We ran r²SCAN+rVV10 on a bismuth-for-selenium substitution in In4 S2 Se1 Te1 (space group P3m1) (substituted fraction x = 1/4) and found that its calculated maximum gap around the Fermi energy is 0.535 eV and its calculated HOMO-LUMO energy gap ΔEHL is 0.000 eV.

When a (001)-oriented rock-salt zinc oxide surface (space group Fm-3m) (film thickness 6.4 Å) is calculated with PBE+D3(BJ), the ionization potential is 5.03 eV. Measurements on ZnO (P63mc) find an ionisation energy of 7.3 eV (n-type, depends on adsorbed gases).

When a neutral missing silicon atom in As1 Fe1 Si1 (space group F-43m) (24-atom supercell) is calculated with AM05, the DOS within ~0.4 eV of EF is 0.773 states/eV per atom.

When a bismuth-for-selenium substitution in I2 S1 Sb2 Se1 (space group Pmc2_1) (substituted fraction x = 1/4) is calculated with PBE+D3(BJ), the lattice parameter a is 4.098 angstrom, the lattice parameter b is 10.28 angstrom, the c is 8.649 angstrom, the mean dopant-site bond length (CN = 3) is 3.009 angstrom and the relative change in volume per atom is 1.706 %.

We ran PBE on a gallium-for-zinc substitution in ZnSiAs2 (zinc silicon arsenide) (space group R3m) (25% Ga-doped) and found that its lattice parameter a is 4.042 angstrom, its c is 19.34 angstrom, its mean dopant-site bond length (CN = 4) is 2.487 angstrom and its relative change in volume per atom is 1.141 %.

When the (110) surface of B2 CoFe (space group Pm-3m) (8.0 Å film) is calculated with PBEsol (remark: doubtful: it includes the strain energy of another functional's geometry), the surface energy γ is 3.20 J/m².

We ran PBEsol on the (111) surface of NbCd3 (space group Pm-3m) (4.9 Å film) and found that its work function φ is 4.21 eV.

We ran LDA on a (110)-oriented Ni3 Pt1 surface (space group C2/m) (film thickness 8.8 Å) (remark: doubtful: it includes the strain energy of another functional's geometry) and found that its surface energy γ is 3.07 J/m².

When Al3 Cu1 Ni1 (space group P-3m1) is calculated with r2SCAN, the lattice parameter a is 4.061 angstrom, the c is 9.781 angstrom, the density is 4.829 g/cm3, the average nearest-neighbor distance is 2.407 angstrom and the minimum atomic pair distance r_min is 2.369 angstrom.

When the (110) facet of metacinnabar (mercury sulfide) (film thickness 10.4 Å) is calculated with HSE06, the calculated band gap is 1.34 eV. In the lab, HgS (F-43m) shows an optical gap of 0.54 eV (film, absorption edge from transmission and reflection).

When a (100)-oriented Al4 Li9 surface (space group P-1) (film thickness 4.3 Å) is calculated with PBE, the average nearest-neighbor distance is 2.733 angstrom, the slab thickness d between the centres of the outermost atoms is 4.259 angstrom and the minimum atomic pair distance r_min is 2.614 angstrom.

We ran AM05 on an arsenic-for-silicon substitution (10-fold site) in Pd1 Ru1 Si4 (space group R-3m) (25% As-doped) and found that its DOS within ~0.4 eV of EF is 0.353 states/eV per atom.